Hf4N2TiZr (No. 65) (1/1 SL) was studied in DFT-HSE06, where its calculated E_g equals 0.00 eV. Within PET-OMat-S (machine-learned potential), rock-salt zinc oxide is found to have a G_Hill of 56.66 GPa, a Young's modulus E in the Hill approximation of 152.1 GPa, an elastic stiffness coefficient c11 of 206.1 GPa, an elastic stiffness coefficient c12 of 137.2 GPa, an elastic stiffness coefficient c44 of 79.07 GPa and a ν_H of 0.342. Measurements on ZnO (P63mc) find a shear modulus of 45.5 GPa (single crystal, 298 K). Measurements on ZnO (wurtzite, P63mc) find a Young's modulus of 124 GPa and a Poisson's ratio of 0.35 (single crystal, average computed from measured stiffnesses). Within PET-OMat-S (machine-learned potential), LaCoGa2Bi (P4/mmm) is found to have an elastic stiffness coefficient c44 of 15.15 GPa, a Γ-point frequency of the computational cell's topmost phonon branch of 287.3 cm^-1, a ν_H of 0.303, a polycrystalline longitudinal sound velocity of 3.585 km/s, a transverse wave speed c_T in a polycrystalline solid of 1.905 km/s and a θ_D from the mean sound velocity of 222.1 K. Within DFT-r2SCAN, CuCNSe (P63mc) is found to have a ΔE_f of 0.21 eV per atom. HfAuIn (F-43m) was studied in HSE12, where its hole effective mass (harmonic mean over directions) equals 0.486 mₑ. Te4TiZr (No. 10) was studied in vdW-DF-C09 (remark: doubtful: it includes the strain energy of another functional's geometry), where its ΔE_f equals -0.80 eV per atom. Within MGGAC, Al3Co4Si (No. 123) is found to have a total magnetic moment per atom of 0.20 μ_B/atom. AlB2-type HfB2 (P6/mmm) was studied in DFT-HSE06, where its B_0 equals 261 GPa. In the lab, it shows a bulk modulus of 282 GPa (powder, radial X-ray diffraction under pressure).